Calculated properties

According to PET-OMAD-S (machine-learned potential), AgAl [P63/mmc] has a Voigt–Reuss–Hill shear modulus of 32.25 GPa, a VRH-averaged elastic modulus E of 88.29 GPa, a C11 of 153.8 GPa, a C12 of 112.3 GPa, a C13 of 68.40 GPa and a C33 of 203.9 GPa.

At the GW (G₀W₀@PBE) level, BeCdSSe [P3m1] (-2.4% biaxial strain in the (0001) plane) shows a theoretical bandgap energy of 1.7 eV.

At the r2SCAN level, strontium subnitride [R-3m] shows a basal-plane ρλ of 26.10 10⁻¹⁶ Ω m² and a product of resistivity and electron mean free path along the c direction of 277.9 10⁻¹⁶ Ω m².

Experimentally, CaF2 (Fm-3m) has a highest zone-centre phonon of 320 cm⁻¹ (fluorite, Raman spectroscopy). At the PBEsol level, α-calcium fluoride (remark: without LO-TO splitting) shows an ω_max(Γ) of 320 cm^-1.